* Ca2ZnSi [Amm2]: DFT-r2SCAN ρ 2.87 g/cc, formation energy with respect to competing phases 51 meV atom⁻¹, energy of cohesion 3.01 eV atom⁻¹, electronic DOS g(EF) 0.40 per eV per atom
* ScCoGa5 [P4/mmm]: r2SCAN, from the optical spectrum Drude plasma energy ħω_p 4.74 eV
* ScGaO3 [P63cm]: DFT-r2SCAN calculated Kane energy at the minimum direct band gap 0.00 eV
* Sc3CO2 [C2/c], (131)-oriented surface: DFT-r2SCAN WF 1.76 eV
* CaCoZr(PO4)3 [R3c]: r2SCAN+U calculated lowest direct bandgap 1.37 eV, calculated energy gap including spin-orbit interaction 1.29 eV
* Li4V7O12 [P2_1]: r2SCAN+U (remark: the magnetic order is undecided) total magnetic moment per atom 0.00 μB per atom
* Cd3InAlO6 [R3m]: DFT-r2SCAN modulus of elasticity in shear 26 GPa, E 74 GPa
* Hf3CN2 [Immm]: DFT-r2SCAN ρ 13.40 g/cc, formation energy with respect to competing phases 1 meV atom⁻¹, energy of cohesion 7.79 eV atom⁻¹, electronic DOS g(EF) 0.25 per eV per atom
* chalcopyrite silver gallium selenide [I-42d]: Boltzmann equation in r2SCAN+rVV10 off-diagonal fraction κOD/κL at 300 K (BTE, r2SCAN) 20.03 %, max/min LTC anisotropy at 300 K (DFT-r2SCAN + BTE) 1.14, lowest principal lattice thermal conductivity at 300 K from the phonon Boltzmann equation with r2SCAN force constants 0.61 W/(m K), mean relative phonon linewidth at 300 K (BTE, r2SCAN) 5.53 %, direction-averaged lattice thermal conductivity κL at 300 K from dispersion-corrected r2SCAN 0.669 W/(m K); vs experimental value: thermal conductivity = 1.1 W/(m K) (295 K, earlier value)
* InSi3C3N [Pm]: DFT-r2SCAN E_f -0.22 eV atom⁻¹
* TlSc4Se3 [P6_3/mmc]: isotropic Eliashberg theory in r2SCAN superconducting Tc within the isotropic approximation to Eliashberg theory 2.4 K
* LaAu3Si2 [C2/m]: DFT-r2SCAN photon-energy span of the hyperbolic band 0.00 eV, chroma C* 4.8, perceptual lightness L* 78, a* (+ red, − green) -2, CIE b* 5, smallest eigenvalue of the plasma frequency tensor 2.65 eV
* 3R-niobium diselenide: r2SCAN+rVV10 E_f -1.01 eV atom⁻¹
* Ba3SrNb2O9 [P6_3/m]: DD-RSH-CAM with spin-orbit coupling calculated band gap 6.69 eV
* Ge2Te3 [P-31m]: Boltzmann equation in r2SCAN+rVV10 off-diagonal fraction κOD/κL at 300 K (BTE, r2SCAN) 6.13 %, mean relative phonon linewidth at 300 K (BTE, r2SCAN) 2.52 %
* Ga7Pb2 [P-31m], gap: HSE06, wavelength: 248, period: 100, width: 30, height: 150: an index that was given by hand (remark: with an index that was given by hand) WGP ER (λ = 248 nm) 17.6 dB, optical transmission through the wire-grid polarizer (WGP) at 248 nm 66 %, refractive index n of the film at 248 nm 0.19, k (film, λ = 248 nm) 2.82
* Li(C2H3N)(BF4) [P2_1/c]: DFT-r2SCAN compression modulus 8 GPa
* wurtzstannite copper zinc germanium sulfide, temperature: 600, bands: hse06, carriers: holes, doping: 19: AMSET without the carriers' screening of phonons (r2SCAN's bands fitted to HSE06's, with spin-orbit coupling) μh (AMSET, 600 K) 19 cm² V⁻¹ s⁻¹, second-best-axis μp at 600 K computed with AMSET 11 cm² V⁻¹ s⁻¹, POP share of the total hole scattering rate at 600 K (pure crystal) 95 %, intrinsic hole–polar-phonon scattering rate at 600 K 92.8 per ps, μh (p = 10¹⁹ cm⁻³, 600 K, AMSET) 13 cm² V⁻¹ s⁻¹, σ (p = 10¹⁹ cm⁻³, 600 K, AMSET) 21 S/cm
* NbO(AsO4) [P4/n]: DFT-r2SCAN total (electronic + ionic) dielectric constant used for polaron modeling 13.4, average energy of the polar LO modes 81 meV
* CaAu5Cd [I-4m2]: DFT-r2SCAN compression modulus 106 GPa
* Li2HgSiO4 [I-42m]: DD-r2SCANH with spin-orbit coupling energy by which the lowest direct gap exceeds the band gap with the DD-r2SCANH functional 1.08 eV
* Ni2ZrGe [P63/mmc]: DFT-r2SCAN modulus of elasticity in shear 85 GPa, E 221 GPa
* CsTlO2 [P6_3/mmc]: DFT-r2SCAN cell volume per atom 18.2 A^3/atom
* Ta6IrAu [Pm-3]: r2SCAN, intrinsic part, bands filled at 300 K σSH (r2SCAN, spin ∥ spin current) 66 ħ/e S/cm, σSH (r2SCAN) -460 ħ/e S/cm
* AcVO4 [I41/amd]: DFT-HSE06 calculated lowest direct bandgap 4.75 eV
* Y5As4Te [Immm]: r2SCAN+rVV10 ωp (E ∥ a) 3.30 eV, unscreened plasma frequency along b 3.59 eV, ωp,c 2.71 eV, plasma frequency maximized over polarization directions 3.59 eV
* ZnHfN2 [P3m1]: r2SCANh (remark: without LO-TO splitting) highest phonon wavenumber at q = 0 (without LO–TO splitting) 718 cm-1
* Sr2SiS4 [P21/m]: DFT-HSE06 calculated band gap 3.97 eV; vs experimental value: optical gap = 4.35 eV (roughly, the onset of absorption, at an unstated temperature, by diffuse reflectance, on a powder)
* thulium monosulfide [Fm-3m]: anisotropic Eliashberg theory in r2SCAN anisotropic Eliashberg Tc (r2SCAN, with any spin-orbit correction) 4.3 K
* KYTe2 [R-3m]: AMSET without the carriers' screening of phonons (r2SCAN's bands fitted to HSE06's, with spin-orbit coupling) relative contribution of polar optical phonons to electron scattering in the pure crystal at 900 K 97 %, AMSET n-type PF_best/PF_worst at 900 K and the optimal doping for the best axis 6.2, maximum n-type power factor along the best axis at 900 K (AMSET) 18.8 μW/(cm K²), electrical conductivity at an electron concentration of 10¹⁹ cm⁻³ and 900 K (AMSET) 11 S/cm, electron mobility at n = 10¹⁹ cm⁻³ and 900 K (AMSET) 7 cm² V⁻¹ s⁻¹
* AlB2-type manganese diboride, (11-22)-oriented surface: DFT-r2SCAN surface energy 1.90 J/m²
* MgZn4Te5 [P3m1]: strained cells' levels (r2SCAN, without spin-orbit coupling) electron deformation potential 5.6 eV